PBEsol gives Te substituting for As in Sr2AsF [P4/mmm] (under -3% of biaxial strain in the (001) plane (on the ordered crystal's own axes), 1 in 8) a cell parameter a of 4.848 Å, a lattice constant c of 4.146 Å, an average bond length at the dopant site (8 nearest neighbors) of 3.317 Å and a relative change in volume per atom of 1.015 %. In the lab, Cs2TeBr6 (Fm-3m) shows a volume of 35.71 Å³/atom (diffraction). PET-OMAD-S (machine-learned potential) predicts that vacancy-ordered double perovskite cesium hexabromotellurate has an average volume per atom of 35.8 Å3/atom. HSE06@PBE gives a (001)-oriented film of ordered Mg0.5Zn0.5O (~9 Å slab cut parallel to the {100} planes of the cubic parent structure) a conduction band minimum below the vacuum level of 3.02 eV. PBE+U gives a zinc-on-scandium substitution (Zn_Sc) in ScAl3O6 [R3, rhombohedral] (site fraction 1/4) a net spin magnetization integrated over the cell of 1 μB and a largest atomic spin magnetic moment of 0.094 μB. As measured, TaC (phase not stated) has a mean surface energy of 1.29 J/m² (1373 K). PBE gives the (110) surface of rock-salt TaC [Fm-3m] (6.3 Å film) a specific surface energy of 3.24 J/m². PBE predicts that Al4AsPSb2 [Cm, monoclinic] has a calculated density of 3.666 g/cm3, an average nearest-neighbor distance ⟨dNN⟩ of 2.498 Å, a cell parameter a of 13.85 Å, a unit-cell parameter b of 4.187 Å, a lattice constant c of 7.258 Å and a conventional-cell β of 100.1 deg. PBEsol predicts that a neutral O vacancy (site 2 of 4) in K3Ta2NbO9 [P4/mmm] (30-atom cell) (remark: doubtful: the moment doesn't fit the electron count, so bands are partly filled on this k-mesh) has a net spin magnetization integrated over the cell of 0.886 μB and a largest atomic spin magnetic moment of 0.060 μB. PBE gives Zr substituting for Ti (6-fold site) in TiO [P-62m] (1 in 18) an electronic density of states near the Fermi level (within about 0.4 eV) of 0.205 states/eV per atom.